Calculated properties

DFT-HSE06 run on La2 O3 Y1 (P-3m1, No. 164), (0001) plane strained biaxially by +1.2% finished: volume = 15.9 Å³/atom
MACE-MPA-0 (machine-learned potential) run on N1 Sn1 Zr2 (P63/mmc, No. 194) finished: volume = 17.4 Å³/atom
PET-OMat-S (machine-learned potential) run on Au1 Co2 Mn1 N1 (P4/mmm, No. 123) finished: volume = 11.6 Å³/atom
vdW-DF2 run on Be2 Li1 Na1 P2 (P-3m1, No. 164) finished: volume = 16.2 Å³/atom
MACE-MPA-0 (machine-learned potential) run on La2 O7 Zr2 (C2/m, No. 12) finished: volume = 18.7 Å³/atom; vs lab value: La2 O7 Zr2 (Fd-3m): volume 14.26 Å³/atom (diffraction)
DFT-r2SCAN run on Mg2 S3 Te1 Zn2 (P3m1, No. 156) finished: volume = 23.4 Å³/atom
GFN1-xTB (tight binding) run on Al3 As2 In1 P2 (Pmm2, No. 25) finished: volume = 22.6 Å³/atom
PET-OMat-S (machine-learned potential) run on Ca4 Cl5 Sb1 (Immm, No. 71) finished: volume = 28.8 Å³/atom
PET-OMat-S (machine-learned potential) run on ordered Ga0.125Al0.875N (Cmmm, No. 65), (001) plane strained biaxially by -2% finished: volume = 8.3 Å³/atom
r²SCAN+D3(BJ) run on InAlS3 (Cmc21) finished: volume = 22.2 Å³/atom
r²SCAN+D3(BJ)-ATM run on Lu2Si2O7 (C2/m) finished: volume = 12.5 Å³/atom; vs lab value: volume 12.51 Å³/atom (293 K, diffraction)
r²SCAN+SOC run on ordered PdSi0.75Ge0.25 (Pm, No. 6) finished: volume = 15.1 Å³/atom
PET-OMat-S (machine-learned potential) run on Ca6 S3 Se1 Te2 (C2, No. 5) finished: volume = 27.0 Å³/atom
DFT-PBEsol run on KIrS2 (P-3m1) finished: volume = 19.9 Å³/atom
DFT (LDA) run on F6 Ge1 Sc1 Tl1 (P312, No. 149) finished: volume = 16.9 Å³/atom
SCAN+rVV10 run on C1 Ge8 Si1 (R3m, No. 160) finished: volume = 20.1 Å³/atom
Tersoff (force field) run on O1 Zn1 (P3m1, No. 156) finished: volume = 11.8 Å³/atom; vs lab value: O1 Zn1 (P63mc): volume 11.80 Å³/atom (diffraction)
vdW-DF-cx run on Ca2 La1 Ni1 Sr1 (P4/mmm, No. 123) finished: volume = 34.9 Å³/atom
SG4 run on In3GaAs3Sb (R3m) finished: volume = 28.2 Å³/atom
DFT-HSE06 run on Cl6 Ge1 K2 Zn1 (R3, No. 146), (10-10) plane strained biaxially by +1.5% finished: volume = 34.6 Å³/atom
MACE-MPA-0+D3(BJ) (machine-learned potential) run on Sc2O3 (C2/m) finished: volume = 12.1 Å³/atom; vs lab value: Sc2O3 (Ia-3): volume 11.92 Å³/atom (diffraction)
r²SCAN+rVV10 run on Cs2 Li1 Na1 O4 Zn2 (Cm, No. 8) finished: volume = 16.0 Å³/atom
r²SCAN+SOC run on As1 Ba1 F1 Mg1 (P4/nmm, No. 129) finished: volume = 23.2 Å³/atom
r²SCAN+D3(BJ) run on 3R-NbS2 finished: volume = 19.4 Å³/atom